Within r2SCANh, Cd1 O1 in Pm-3n, No. 223 is found to have a calculated lowest direct band-gap energy E_dir of 1.270 eV. As measured, Cd1 O1 (Fm-3m) has a smallest direct gap of 2.22 eV (polycrystal, optical, degenerate n-type, annealed at 800 C, Burstein shifted, photocurrent spectroscopy).

B1 N1 in Fmm2, No. 42 (+1% (010) biaxial strain) was studied in DFT-LDA, where its calculated lowest direct band-gap energy E_dir equals 4.320 eV. In the lab, B1 N1 (hexagonal layered, P63/mmc) shows a smallest direct gap of 6.36 eV (film, 300 K, photocurrent excitation spectroscopy).

Within rev-vdW-DF2, As2 Ga4 N1 P1 in I-42m, No. 121 is found to have a calculated lowest direct band-gap energy E_dir of 0.166 eV.

Ca1 O3 Zn2 in Immm, No. 71 was studied in DSH, where its calculated lowest direct band-gap energy E_dir equals 4.485 eV.

tetragonal KN3 in I4/mcm was studied in HSE, where its calculated lowest direct band-gap energy E_dir equals 5.526 eV.

Within PBE0, Al1 In1 O6 W1 in P312, No. 149 (+2% (10-10) biaxial strain) is found to have a calculated lowest direct band-gap energy E_dir of 4.558 eV.

Within r2SCAN0, HgTl2PbCl4 in C2/m (-1% biaxial strain in the (100) plane) is found to have a calculated lowest direct band-gap energy E_dir of 4.083 eV.

Cs3 Cu1 Rb2 Sb2 in R-3m, No. 166 was studied in vdW-DF3-opt1, where its calculated lowest direct band-gap energy E_dir equals 1.133 eV.